Within HSE06+D3(BJ), LaLu2F3At6 (Cm) is found to have a calculated lowest direct bandgap of 2.981 eV, an orientationally averaged effective hole mass (harmonic average) of 0.422 m_0, a Voigt–Reuss–Hill shear modulus of 17.13 GPa, a Hill-averaged Young's modulus of 43.99 GPa and a ν (Hill average) of 0.284.
Cu2O (Pn-3m) (+2.25% uniaxial strain along [111]) was studied in N12, where its E_strain equals 0.137 meV atom⁻¹ and its stress along the uniaxial loading direction (positive for tension) equals 0.273 GPa.
Within rev-vdW-DF2, CaSn₂ (P2₁/m, no. 11) is found to have an electronic DOS in a window of about ±0.4 eV centered on the Fermi energy of 0.561 states/eV per atom.
V₄WRu (Cmmm, no. 65) ((001) plane strained biaxially by -1%) was studied in r²SCAN+D3(BJ), where its V/N equals 13.2 A^3/atom.
A15 V₃Ir (Pm3̄n, no. 223) ((111) plane strained biaxially by +3.6%) was studied in r2SCAN, where its V/N equals 14.0 A^3/atom. Experiment gives unstrained V3Ir (Pm-3n) a volume of 13.70 Å³/atom (diffraction).
Within r2SCAN, TiPtAl2 (P4/mmm) (on the lattice of TiNiAl2) is found to have a mean nearest-neighbour (NN) spacing of 2.610 Å and an average of the 8 shortest interatomic distances from the Pt site of 2.579 Å.
Within r²SCAN+SOC, Zr₂In₂N (R3̄m, no. 166) is found to have a V/N of 19.3 A^3/atom.
MgPbTi2O6 (Pmm2) was studied in LAK (remark: doubtful: it includes the strain energy of another functional's geometry), where its formation energy per atom equals -2.86 eV/atom.